DFT results

Task: estimate the DFT (LDA) result for NaCu₂VS₄ in P-42m (on the lattice of NaCu2VSe4).
Answer: electron effective mass m* 2.60 mₑ

Task: estimate the PET-OMat-S (machine-learned potential) result for ZrTiFe2Ir2Ga2 in I222.
Answer: average volume per atom 14 Å³/atom

Q: What does DFT-r2SCAN give for Ga4B2N4AsP in Cm?
A: The electron effective mass m* is 0.23 mₑ.

Task: estimate the r2SCAN+D3(BJ) result for oxygen (O) in I4/mmm (at 4 GPa).
Answer: average volume per atom 9 Å³/atom

Task: estimate the DFT-r2SCAN result for Zr₁₀Cu₄InGa in Cmmm (at 15 GPa).
Answer: N(E) within ~0.4 eV of EF 0.711 states/eV per atom

Q: What does DFT-r2SCAN give for Ru2Co3Ni in Pm (at 1.5 GPa)?
A: The d_max from Ni to its first coordination shell is 2.625 Å and the volume change is -0.603 %.

Q: What does DFT (LDA) give for PuGe₃ in P4/mmm?
A: The N(E) within ~0.4 eV of EF is 1.243 states/eV per atom and the maximum spin magnetic moment on a single atom is 4.672 Bohr magnetons.

Q: What does rVV10 give for C₅FeO₅ in C2/c (at 6 GPa) (remark: doubtful: two programs disagree under rVV10)?
A: The electron effective mass m* is 5.29 mₑ.

Q: What does DFT-PBEsol give for pyrite-type MgTe2 in Pa-3 (remark: doubtful)?
A: The static k value is 15.

Q: What does PBEsol+DMFT give for FeNi₂S₄ in C2/m (on the lattice of FeV2S4)?
A: The maximum dynamically screened moment of a d shell in the paramagnetic state is 0.670 Bohr magnetons, the maximum instantaneous local moment of a d shell is 1.770 Bohr magnetons and the m*/m_band is 1.552.

Q: What does DFT-r2SCAN give for Zn2ScPN4 in I-4?
A: The electron effective mass m* is 0.46 mₑ.

Q: What does PET-OMAD-S (machine-learned potential) give for GaAl₃AsSb₃ in P3m1?
A: The formation energy is -0.1 eV atom⁻¹.

Q: What does GFN1-xTB (tight binding) give for HfW4Se10 in P-3m1?
A: The average volume per atom is 19 Å³/atom.

Q: What does r2SCAN+SOC give for Ca₂TeF₂ in P-3m1 (-1.5% biaxial strain in the (11-20) plane, other dimensions held) (remark: doubtful)?
A: The direction-averaged hole mass mh (harmonic mean) is 0.580 mₑ.

Q: What does DFT-r2SCAN give for LaOs4As12 in Im-3?
A: The average volume per atom is 19 Å³/atom.

Q: What does vdW-DF-cx give for NaAlSiS₄ in I-4 (on the lattice of AgAlSiS4)?
A: The calculated direct band gap is 3.844 eV.

As measured, KScS2 (R-3m) has a volume of 22.76 Å³/atom (292 K, diffraction).
Task: estimate the MACE-MPA-0 (machine-learned potential) result for KScS₂ in P6₃/mmc.
Answer: average volume per atom 23 Å³/atom

Task: estimate the WC result for LuSeH in P-6m2.
Answer: formation energy -1.4 eV atom⁻¹

Q: What does HSEsol give for a two-dimensional crystal of aluminum oxychloride (AlOCl) (on the lattice of VOCl)?
A: The calculated direct band gap is 7.047 eV.

Task: estimate the WC result for strontium cobalt tungstate (Sr₂CoWO₆) in Fm-3m.
Answer: magnetization M 0.3 Bohr magnetons per atom

Task: estimate the RPA@r2SCAN result for ScCuSSe in C2/m.
Answer: formation energy -1.4 eV atom⁻¹

Q: What does rVV10 give for C₆H₁₁NSe₅ in P1?
A: The B0 is 15 GPa.

Task: estimate the PBEsol+D3(BJ) result for SrAu₃ in R-3m.
Answer: calculated band gap 0.0 eV

Task: estimate the DFT-PBEsol result for FeRhPt in I4mm (remark: not the ground state).
Answer: calculated band gap 0.0 eV